DFT results

Al5N2P2Sb (space group R3m), +2.25% uniaxial strain along [11-20], other dimensions held | HSE12s (remark: doubtful) | electronic density of states near the Fermi level (within about 0.2 eV): 0.135 states/eV per atom
Mg2PtSn (space group P4/mmm, No. 123) | LDA | electronic density of states near the Fermi level (within about 0.2 eV): 0.381 states/eV per atom
MoAu2 (space group C2/c, No. 15) | AM05 | electronic density of states near the Fermi level (within about 0.2 eV): 0.961 states/eV per atom
LiPdH (space group P4/mmm, No. 123) | r2SCAN+SOC | electronic density of states near the Fermi level (within about 0.2 eV): 0.137 states/eV per atom
Sn3Si6C (space group Imm2, No. 44), +3% biaxial strain in the (001) plane | r²SCAN | electronic density of states near the Fermi level (within about 0.2 eV): 0.151 states/eV per atom | energy relative to the unstrained structure: 16.31 meV atom⁻¹ | mean in-plane stress (negative in compression): 3.848 GPa
Ga3AlAs3N (space group Pmm2, No. 25) | PBEsol | electronic density of states near the Fermi level (within about 0.2 eV): 0.044 states/eV per atom
ZrSb2 (space group I4/mcm, No. 140) | HSE06 | electronic density of states near the Fermi level (within about 0.2 eV): 0.152 states/eV per atom
CaMn2P2 (space group P21/m, No. 11) | r²SCAN | electronic density of states near the Fermi level (within about 0.2 eV): 0.461 states/eV per atom | spin polarization near the Fermi level: -13.40 % | maximum atom-resolved spin moment: 3.876 μB; vs expt.: CaMn2P2 (P-3m1): ordered moment 4.2 μB (single crystal, for Mn, 6 K, single-crystal neutron diffraction)
W2SiP (space group P4mm, No. 99) | r2SCAN+rVV10 | electronic density of states near the Fermi level (within about 0.2 eV): 0.264 states/eV per atom | Fermi velocity averaged over the Fermi surface: 6.449 10⁵ m/s
V2S3 (space group R-3c, No. 167) | PBEsol | electronic density of states near the Fermi level (within about 0.2 eV): 0.495 states/eV per atom
SrLaZn2Sb2 (space group P-3m1, No. 164) | OFR2 | electronic density of states near the Fermi level (within about 0.2 eV): 0.517 states/eV per atom
TiAlCo4 (space group F-43m, No. 216) | r²SCAN (remark: doubtful: two programs disagree under PBEsol) | electronic density of states near the Fermi level (within about 0.2 eV): 1.062 states/eV per atom | maximum atom-resolved spin moment: 1.625 μB